r²SCAN run on rhombohedral GeNb2V3 (space group R-3m, no. 166) finished: V/N = 15 Å3/atom
r2SCAN+rVV10 run on monoclinic C17H12O3S (space group P21, no. 4) finished: V/N = 10 Å3/atom
r2SCAN+rVV10 run on rhombohedral I6Li2NaNp (space group R3, no. 146) finished: V/N = 35 Å3/atom
r²SCAN run on orthorhombic B3O9Rb3Y2 (space group Pna21, no. 33) finished: V/N = 15 Å3/atom [measured: volume = 14.88 Å³/atom (113 K, diffraction)]
r2SCAN+rVV10 run on monoclinic VC10O6N3H8 (space group C2, no. 5) finished: V/N = 10 Å3/atom [measured: volume = 10.31 Å³/atom (293 K, diffraction)]
r²SCAN run on orthorhombic AgLa2Mg4Ru (space group Amm2, no. 38) finished: V/N = 24 Å3/atom
r²SCAN run on trigonal Ce2ClH2P (space group P-3m1, no. 164) finished: V/N = 18 Å3/atom
r²SCAN run on tetragonal AuNiPd (space group P4/nmm, no. 129) finished: V/N = 14 Å3/atom
r2SCAN+rVV10 run on monoclinic Cl5Cs6F (space group C2/m, no. 12) finished: V/N = 38 Å3/atom
r2SCAN+rVV10 run on β-Sb2Te3 finished: V/N = 32 Å3/atom [measured: Sb2Te3 (R-3m): volume = 31.97 Å³/atom (302 K, diffraction)]
r²SCAN run on orthorhombic FeNi3 (space group Pnma, no. 62) finished: V/N = 11 Å3/atom [measured: FeNi3 (Pm-3m): volume = 11.14 Å³/atom (diffraction)]
r2SCAN+U run on cubic B7ClNi3O13 finished: V/N = 9 Å3/atom [measured: B7ClNi3O13 (Pca21): volume = 9.07 Å³/atom (diffraction)]
r²SCAN run on monoclinic IrLa4Pd (space group C2/c, no. 15) finished: V/N = 32 Å3/atom
r²SCAN run on Bi2InO5 (space group Pnma) finished: V/N = 15 Å3/atom
r²SCAN run on rhombohedral C3Hf4MoN2 (space group R-3m, no. 166) finished: V/N = 12 Å3/atom
r2SCAN+rVV10 run on C13H12O2S2 (space group P21) finished: V/N = 10 Å3/atom
r2SCAN+U run on rhombohedral AsBr12Pu7 (space group R-3, no. 148) finished: V/N = 36 Å3/atom
r2SCAN+rVV10 run on triclinic Cl6IrPb (space group P-1, no. 2) finished: V/N = 25 Å3/atom
r²SCAN run on tetragonal GaPd2Sc3 (space group P4/mmm, no. 123) finished: V/N = 18 Å3/atom
r²SCAN run on tetragonal Ir2PtRh5 (space group I4/mmm, no. 139) finished: V/N = 14 Å3/atom
r²SCAN run on rhombohedral Al3RuZr2 (space group R-3m, no. 166) finished: V/N = 17 Å3/atom
r²SCAN run on rhombohedral Al3AuZr2 (space group R-3m, no. 166) finished: V/N = 18 Å3/atom
r2SCAN+rVV10 run on rhombohedral Ba3La3MgSe8 (space group R-3m, no. 166) finished: V/N = 33 Å3/atom
r²SCAN run on orthorhombic CaIn2Ni (space group Cmcm, no. 63) finished: V/N = 21 Å3/atom